Computed values

## Ti₂PtBN [R-3m, no. 166], (0001) facet
r²SCAN results
surface formation energy: 1.18 J/m²

## AgTaO3 [R-3c]
HSE results
theoretical minimum direct energy gap: 3.55 eV
theoretical band-gap energy (incl. SOC): 3.40 eV

## CsBa₇Bi₃Se₃ [R3, no. 146]
r2SCAN+rVV10 results
volumetric mass density: 5.85 g/cm^3
formation energy with respect to competing phases: 60 meV per atom
cohesive energy per atom: 3.87 eV atom⁻¹

## Zr5Tc4 [I-43m]
r²SCAN results
heat of formation: -0.37 eV atom⁻¹

## ordered ZnIn₀.₅Al₁.₅Se₄ [P-4, no. 81]
r2SCAN+rVV10 results
elastic shear modulus: 25 GPa
Young's modulus E: 64 GPa

## vanadium hemicarbide (V₂C) [P-3m1, no. 164]
r²SCAN results
average volume per atom: 10.8 Å³ per atom
experiment: V2C (Pbcn): volume 10.99 Å³/atom (diffraction)

## MgGa₂SnAs₄ [I-42m, no. 121]
HSE results
theoretical minimum direct energy gap: 1.17 eV
theoretical band-gap energy (incl. SOC): 1.05 eV

## I-phase copper(I) tetrathiomolybdate
HSE results
theoretical minimum direct energy gap: 2.25 eV
theoretical band-gap energy (incl. SOC): 1.89 eV

## ZnScGaTiO₆ [P2₁/m, no. 11]
r²SCAN results
heat of formation: -2.75 eV atom⁻¹

## PbCdS2 [Fd-3m]
DD-r2SCANH with spin-orbit coupling results
theoretical Eg: 1.84 eV

## Ba₄La₂Cu₅TiO₁₄ [P4/mmm, no. 123]
r²SCAN results
elastic shear modulus: 55 GPa
Young's modulus E: 141 GPa

## NaRh₃O₆ [Cmcm, no. 63]
r²SCAN results
average volume per atom: 13.2 Å³ per atom

## tungsten(IV) oxide (WO₂) [P2₁, no. 4], (10-1) facet
r2SCAN+U results
ionisation energy: 4.64 eV

## Sr₂Mg₃Se₅ [P2/m, no. 10]
r²SCAN results
high-frequency dielectric constant ε∞ (r2SCAN): 4.48

## wurtzite boron monophosphide
r2SCAN+rVV10 results
volumetric mass density: 2.98 g/cm^3
cohesive energy per atom: 5.41 eV atom⁻¹
experiment: BP (F-43m): density 2.89 g/cm³, cohesive energy 5.1 eV per atom (heats of formation)

## K₃Au₄Te₄ [P6₃/mmc, no. 194]
r²SCAN results
heat of formation: -0.62 eV atom⁻¹

## MgScSi₂Te₆ [R3, no. 146]
r2SCAN+rVV10 results
elastic shear modulus: 11 GPa
Young's modulus E: 30 GPa

## Na₃Zn₂AuO₃ [P-62m, no. 189]
r2SCAN+rVV10 results
average volume per atom: 18.2 Å³ per atom

## ordered CsIn₀.₅Al₀.₅F₃ [Fm-3m, no. 225]
r2SCAN+rVV10 results
magnetic moment per atom: 0.00 μB/atom

## InAl₂P₃ [Cc, no. 9]
r²SCAN results
heat of formation: -0.62 eV atom⁻¹

## Hf₃TeSe [P4/mmm, no. 123]
r2SCAN+rVV10 results
volumetric mass density: 10.83 g/cm^3
formation energy with respect to competing phases: 32 meV per atom
cohesive energy per atom: 5.94 eV atom⁻¹
Fermi-level density of states: 0.33 per eV per atom

## Y₃IrO₆ [P2₁/c, no. 14]
HSE results
average volume per atom: 12.6 Å³ per atom

## Ca24Mg7PtO32 [C2/m]
PBE0 results
average volume per atom: 12.8 Å³ per atom

## K₂SbOF₅ [P3₁, no. 144], (10-12) facet
r2SCAN+rVV10 results
surface formation energy: 0.31 J/m²

## LiBa₂₄N₈F₂₃ [Cm, no. 8]
r2SCANh results
theoretical Eg: 0.68 eV

## ordered Hg₀.₂₅Zn₃.₇₅Ga₀.₅Al₀.₅S₄Cl₃ [P-4, no. 81]
r2SCAN+rVV10 results
theoretical Eg: 2.15 eV

## Mg₉Sb₂Te₆ [P-3m1, no. 164]
r2SCAN+rVV10 results
average volume per atom: 26.1 Å³ per atom

## LaY₃Se₄ [P6₃/mmc, no. 194], neutral selenium monovacancy (V_Se)
r2SCAN+rVV10 results
change in total supercell magnetisation on introducing a vacancy: 0.00 μ_B

## spinel-like lithium cobalt dioxide
r²SCAN results
K0: 175 GPa
experiment: LiCoO2 (R-3m): bulk modulus 149.2 GPa

## Ge₄Se₇F₂ [C222₁, no. 20]
G₀W₀@r2SCAN results
quasi-particle gap from single-shot GW: 3.02 eV

## Na₁₇CaMg₁₈RhBi₁₇ [Cm, no. 8]
HSE results
theoretical Eg: 0.00 eV

## La₆Sn₆V₅S₂₂ [P-1, no. 2]
r2SCAN+D4 results
volumetric mass density: 4.85 g/cm^3
Fermi-level density of states: 0.13 per eV per atom